DFT results

According to r2SCAN+rVV10, Bi3AuPd (space group P2_1/m, #11) has a magnetization M of 0.00 Bohr magnetons per atom.
According to DFT (r2SCAN), BaReO3 (space group Pm-3m) has a magnetization M of 0.00 Bohr magnetons per atom.
At the DFT (r2SCAN) level, Zr2ScC2N (space group Immm, #71) shows a magnetization M of 0.00 Bohr magnetons per atom.
At the HSE06+D3 level, Ga2SbAs (space group I-42d) shows a magnetization M of 0.00 Bohr magnetons per atom.
At the r2SCANh level, NaZn5V5O21S (space group P1, #1) shows a magnetization M of 0.00 Bohr magnetons per atom.
According to DFT (r2SCAN), GaCoNb4 (space group P4/mcc, #124) has a magnetization M of 0.00 Bohr magnetons per atom.
At the DFT (r2SCAN) level, HfV15B16 (space group Pmm2) shows a magnetization M of 0.00 Bohr magnetons per atom.
At the r2SCAN+rVV10 level, PbSeO4 (space group I4_1/amd, #141) shows a magnetization M of 0.00 Bohr magnetons per atom.
At the DFT (r2SCAN) level, LaNi2B2C (space group I4/mmm) shows a magnetization M of 0.00 Bohr magnetons per atom.
According to DFT (r2SCAN), SiSe2 (space group P2_1/c, #14) has a magnetization M of 0.00 Bohr magnetons per atom.
According to r2SCAN+rVV10, Al2AgNaO4 (space group P-3m1, #164) has a magnetization M of 0.00 Bohr magnetons per atom.
At the DFT (r2SCAN) level, Mo2InO4 (space group P-6m2, #187) shows a magnetization M of 0.00 Bohr magnetons per atom.
At the DFT (r2SCAN) level, Ca2AuBi (space group Fm-3m) shows a magnetization M of 0.00 Bohr magnetons per atom.
According to DFT (r2SCAN), Pd3Fe (space group I4/mmm, #139) has a magnetization M of 1.04 Bohr magnetons per atom. When Pd3Fe (Pm-3m) is measured, the saturation moment per atom is 1.1 μB (magnetic induction).
At the DFT (r2SCAN) level, CaH2 (space group Fm-3m, #225) shows a magnetization M of 0.00 Bohr magnetons per atom.
According to r2SCAN+D4, HfTe5 (space group Cmcm) has a magnetization M of 0.00 Bohr magnetons per atom.